Computed values

- Cu5Li2S5 [No. 5]: r2SCAN meta-GGA computed band gap 0.00 eV
- CrO2 [No. 62]: r2SCAN meta-GGA volume 10.3 Å³/atom [measured: CrO2 (P42/mnm): volume = 9.50 Å³/atom (diffraction)]
- Sb5Te4 [No. 164]: r2SCAN meta-GGA phonon-limited resistivity at 300 K along the best direction in r2SCAN 88.27 μΩ cm, ratio of the highest to the lowest resistivity by direction in r2SCAN 2.05, phonon-limited resistivity at 77 K by Ziman's formula in r2SCAN 24.89 μΩ cm, rise of the phonon-limited resistivity with temperature at 300 K in r2SCAN 0.338 % per K, Drude lifetime of the electrons at 300 K in r2SCAN 2.8 fs, plasma energy in r2SCAN 4.09 eV
- InBiTe [No. 62], temperature: 600, bands: hse06, carriers: electrons, doping: 19: AMSET without the carriers' screening of phonons (r2SCAN's bands fitted to HSE06's, with spin-orbit coupling) share of polar phonons in the pure crystal's scattering of electrons at 600 K 87 %, rate at which polar phonons scatter electrons in the pure crystal at 600 K 45.5 per ps, conductivity with 10¹⁹ electrons per cm³ at 600 K by AMSET 197 S/cm, Seebeck coefficient with 10¹⁹ electrons per cm³ at 600 K by AMSET -254 μV/K
- ordered In0.5Al0.5F3 [No. 149]: r2SCAN meta-GGA shear modulus 44 GPa, Young's modulus 110 GPa
- VMn2O6 [No. 136]: r2SCAN+U shear modulus 128 GPa, Young's modulus 325 GPa
- Zn2MgNF3 [No. 123]: r2SCAN meta-GGA computed band gap 2.31 eV
- MgLi2Se2 [No. 160]: a fit to the RPA's screening (on r2SCAN's bands) inverse range of the screening 1.15 Å⁻¹
- MgH2Te2 [No. 164]: r2SCAN+rVV10 with independent particles and HSE06's gap, at 589 nm birefringence at 589 nm, if that lies below the direct gap 0.035, refractive index at 589 nm, if that lies below the direct gap 2.42
- CdAg2GeTe4 [No. 7]: HSE06 hybrid DFT computed least direct gap 0.92 eV
- Al6(C3H8N6)F20·2H2O [No. 1], gap: HSE06, wavelength: 200, thickness: 500: r2SCAN+rVV10 with independent particles and HSE06's gap spread of the onset of absorption between polarisations 0.14 eV, absorption coefficient at 200 nm 64.40 per μm, limiting solar efficiency of a film 500 nm thick 0.0 %, electronic permittivity by independent particles 2.27, Abbe number 50.4
- half-Heusler SnPtZr(331) slab: r2SCAN meta-GGA (remark: may be polar) surface energy 1.94 J/m2
- SiP4 [No. 166]: G0W0 from r2SCAN lifetime of electrons at 2 eV by G0W0 15.5 fs, inelastic mean free path of electrons at 2 eV by G0W0 14.1 nm, inelastic mean free path of electrons at 5 eV by G0W0 3.7 nm, lifetime of holes at 2 eV by G0W0 10.4 fs, inelastic mean free path of holes at 2 eV by G0W0 11.3 nm
- Zr4AlS8 [No. 216]: r2SCAN+rVV10 shear modulus 29 GPa, Young's modulus 76 GPa
- Re2VTa2(111) slab [No. 123]: r2SCAN meta-GGA work function 4.53 eV
- NaSbSe2 [No. 227]: r2SCAN+rVV10 formation energy -0.72 eV/atom
- Sn5Ba13Te12 [No. 164]: DFT (PBEsol) bulk modulus 32 GPa
- InGa3Sb4 [P-43m], (310) surface: r2SCAN+rVV10 surface energy 0.71 J/m2
- Ta2Li2TeO9 [No. 161]: HSE06 hybrid DFT computed least direct gap 4.89 eV, computed band gap with spin-orbit coupling 4.68 eV, density 7.42 g/cm³, energy above competing phases 19 meV/atom
- Re2Tb [No. 194]: r2SCAN meta-GGA volume 18.6 Å³/atom
- BiRhSe [Pbca], temperature: 600, bands: hse06, carriers: electrons, doping: 19: r2SCAN's bands fitted to HSE06's (with spin-orbit coupling) band gap of the bands used, in HSE06 with spin-orbit coupling 0.58 eV
- Pt3B2 [No. 167]: r2SCAN meta-GGA computed band gap 0.00 eV
- Zn17Na2 [No. 166], wavelength: 633, thickness: 10: DFT (PBEsol) mean absorption of a small sphere in water from 400 to 700 nm 8.1 μm² per μm³, mean absorption of a small sphere in water from 700 to 1350 nm 2.0 μm² per μm³, mean ε2 of the transitions between bands from 800 to 2500 nm 80.7
- K2Sb4S7 [No. 15]: HSE06 hybrid DFT computed least direct gap 2.31 eV
- Mg4VO5 [R-3m]: r2SCAN+U formation energy -2.86 eV/atom
- ScRu4Si3 [R-3m], spin-orbit: if heavy: phonons alone in r2SCAN, at 300 K phonon-limited resistivity at 300 K 10.40 μΩ cm, mean free path of electrons at 300 K in r2SCAN, with any correction for spin-orbit coupling 20.1 nm
- PtLiTe2 [No. 164]: r2SCAN+rVV10 ratio of the second-greatest to the greatest of the three principal plasma energies 0.81, share of sunlight that a flat surface absorbs 41 %, transmittance of daylight through a film 10 nm thick 29 %, plasmonic quality −ε1/ε2 at 633 nm 0.00, reflectance at 633 nm 49 %, contrast of the reflectance between polarisations at 633 nm 12 points
- InCs3As2 [No. 61], temperature: 300: r2SCAN+rVV10 lattice thermal conductivity along c at 300 K by the Boltzmann equation in r2SCAN 0.24 W/(m K)
- NH4Na2Tl3Be2InAlF14 [No. 1]: r2SCAN+rVV10 magnetic moment 0.00 μB/atom
- ZrCu4Se4 [No. 215], temperature: 300, bands: hse06, doping: 19: Boltzmann transport at a constant relaxation time (r2SCAN's bands fitted to HSE06's, with spin-orbit coupling) Seebeck coefficient with 10¹⁹ holes per cm³ at 300 K from the bands alone 543 μV/K, conductivity mass with 10¹⁹ holes per cm³ at 300 K 1.43 mₑ, complexity factor with 10¹⁹ holes per cm³ at 300 K 10.4, peak power factor with holes at 300 K for 10 fs 47.6 μW/(cm K²), peak power factor with holes at 300 K for 10 fs along the best axis 47.6 μW/(cm K²), ratio of the best axis's peak power factor with holes at 300 K to the worst axis's at that doping 1.0
- TaAu2CuTe4(100) slab [No. 112]: r2SCAN meta-GGA surface energy 0.34 J/m2
- TaLuO4 [No. 88]: r2SCAN meta-GGA magnetic moment 0.00 μB/atom